Calculated properties

* K2Cu2TiSe4 (P222), gap: HSE06, wavelength: 589, thickness: 500: r²SCAN with independent particles and HSE06's gap ε$_∞$ (IPA) 6.07
* BeCN$_2$ (Cmc2$_1$, no. 36): AFQMC on cohesion (against r²SCAN) auxiliary-field quantum Monte Carlo correction to the cohesive energy -0.09 eV per atom
* Mn$_2$NiBe$_3$ (P6$_3$/mmc, no. 194): r2SCAN largest local moment 3.43 μB, μ_0M_s 0.00 T, spin polarization ratio at the Fermi energy (absolute value) 0.0 %, energy of the lowest non-ferromagnetic order relative to the ferromagnetic state -269 meV per magnetic atom
* half-Heusler LiMgP (F-43m): HSEsol computed bandgap energy 2.07 eV; vs experiment: band gap 2.3 eV (cubic MgAgAs type (C1b, half-Heusler), powder, 300 K, UV-Vis diffuse reflectance)
* FeF3 (P6322): HSE06 mean atomic volume 12.0 Å^3/atom; vs experiment: FeF3 (R-3c): volume 12.98 Å³/atom (diffraction)
* Tl2O2F (C2/m): r²SCAN+rVV10 calculated density 7.73 g/cc, ΔE vs. competing phases 110 meV/atom, cohesive energy (E$_{coh}$) 3.38 eV per atom
* CsAgS (Cmcm, no. 63): optB86b-vdW calculated density 4.67 g/cc
* ZrOsB (P-62m): r2SCAN calculated density 12.07 g/cc, ΔE vs. competing phases 44 meV/atom, cohesive energy (E$_{coh}$) 7.37 eV per atom, density of states at the Fermi level 0.26 per eV per atom
* Li$_2$Mg$_2$GeO$_5$ (P2$_1$, no. 4): HSE06 computed bandgap energy 5.39 eV
* CuMnBr$_4$ (P2/c, no. 13): r²SCAN+U+rVV10 ΔE$_f$ -0.76 eV per atom
* CuRhO(PO$_4$) (C2/c, no. 15): r²SCANh ΔE$_f$ -1.57 eV per atom
* Cr$_4$MnGaSi$_2$ (I4/mcm, no. 140): r2SCAN magnetic moment per atom 0.34 μ_B/atom